- wurtz-stannite AgCd2GaS4: r²SCAN binding energy of a hydrogen-like donor 31.2 meV, orbital radius of a hydrogen-like donor 25.8 Å, static permittivity that screens a point charge 8.9
- Y5AgTe4(001) surface (space group I4/m): r2SCAN+rVV10 work function 3.2 eV
- Ni4Pt5 (space group I4/mmm): r2SCAN+rVV10 largest atomic moment 1.02 μB, magnetisation 0.54 T, size of the spin polarisation at Fermi level 59 %, lead of parallel spins over the best other order 6 meV per magnetic atom
- Cs3(CO3)Cl (space group R-3c): HSE calculated least direct gap 5.11 eV, calculated band gap with spin-orbit coupling 5.11 eV
- Ba2ZnN2 (space group I4/mmm): HSE least vertical distance from the electrons' band to the next, near its edge, in HSE06, up to 5 eV 1.33 eV
- Zn12HfGe5O24(1-32) surface (space group P1): r²SCAN (remark: may be polar) surface energy 1.2 J/m²
- wurtzite-stannite Cu2HgGeS4 (space group Pmn21), interstitial F: r2SCAN, against HSE06's band edges defect's donor level, below the conduction-band bottom 1.08 eV, defect's acceptor level, above the valence-band top 0.10 eV, defect's deepest level, from the nearer band edge 0.10 eV
- TmFeO3 (space group Pnma): HSE06 (on a learned potential's structures, which DFT didn't relax again where its forces were small, with any size correction from that potential's own relaxations, and in HSE06's lattice) migration barrier for interstitial Cu along the easiest path, by HSE06 0.588 eV
- Mn5Ga (space group Cmmm): r²SCAN bulk modulus 83 GPa
- LiBiSi2O6 (space group C2/c), (100) surface: r²SCAN surface energy 0.6 J/m²
- La2Pd4Ga3 (space group Cmce): r²SCAN energy of formation -0.8 eV per atom
- Cd2ZnTe2Se (space group Cmc21): HSE calculated least direct gap 1.67 eV, calculated band gap with spin-orbit coupling 1.44 eV, density 5.60 g/cm³, energy above competing phases 33 meV/atom
- ScPtGe (space group Pnma): r²SCAN density 9.97 g/cm³, energy above competing phases -91 meV/atom, cohesive energy 5.67 eV/atom, states at Fermi level 0.37 per eV per atom
- Ce5Sn3 (space group I4/mcm): r2SCAN+rVV10 calculated band gap 0.0 eV
- ZnHfO3 (space group R3c): r²SCAN net moment 0.0 μB per atom
- Zr42Ru14O14Se (space group P1), spin-unpolarized: r²SCAN volume 17 Å³ per atom
- MgRu2P(010) surface (space group Cmcm), sites: 1: RPA, on RPBE's structures adsorption energy of H2O in the RPA -0.72 eV, adsorption energy of NH3 in the RPA -0.75 eV, adsorption energy of H2O less that of NH3 in the RPA 0.03 eV
- C54-TiSi2: r²SCAN density 4.12 g/cm³, energy above competing phases 23 meV/atom, cohesive energy 5.20 eV/atom, states at Fermi level 0.35 per eV per atom [lab value: density = 4.043 g/cm³]
- Mg3MnNi8 (space group R3m), (10-11) surface: r²SCAN surface energy 1.8 J/m²
- Bi2SeS2 (space group R-3m): rev-vdW-DF2 energy of formation -0.4 eV per atom
- rutile SnO2 (space group P42/mnm): HSE complexity factor of the electrons in HSE06 1, electron mass in HSE06, in the lightest direction 0.21 mₑ, electron mass in HSE06, in the heaviest direction 0.26 mₑ, assured complexity factor of the electrons in HSE06 1, assured density-of-states mass of the electrons in HSE06 0.23 mₑ
- TiO2 (space group Fd-3m): HSE calculated band gap 4.9 eV [lab value: TiO2 (anatase, I41/amd): band gap = 3.2 eV (bulk value)]
- CaNi4Si (space group Cmmm), interstitial B: r²SCAN binding energy of one added B atom -0.56 eV, volume that one added B atom takes up 12.1 Å³, change of the cell's net moment with one B atom added 0.00 μB
- Ti2Ta2Ni2C(101) surface (space group I-4m2): r²SCAN (remark: on the Ta side of (101), next to Ta and Ti) energy of NH3's fragments side by side in r2SCAN -3.03 eV
- LaHo2Si4 (space group Immm), (001) surface: r²SCAN surface energy 1.1 J/m²
- Fe3Ni12Ge(111) surface (space group Im-3m): r²SCAN surface energy 2.1 J/m²
- ZrS3 (space group P21/m): r2SCAN+D4 shear modulus 24 GPa, Young's modulus 60 GPa
- Ba3Te4O11 (space group P-1): HSE volume 19 Å³ per atom [lab value: volume = 18.23 Å³/atom (diffraction)]
- CuGaTeSe (space group I212121), Au substituting for Cu: the study of a defect (r2SCAN+rVV10, against HSE06's band edges) defect's formation energy in mid-gap, under the growth that favours it 0.47 eV
- Co24Ni5 (space group I-43m): r²SCAN shear modulus 61 GPa, Young's modulus 166 GPa
- FeAl6Si2 (space group P-62m): r²SCAN energy of formation 0.0 eV per atom
- HfGeO4 (space group I41/a): r²SCAN energy of formation -2.8 eV per atom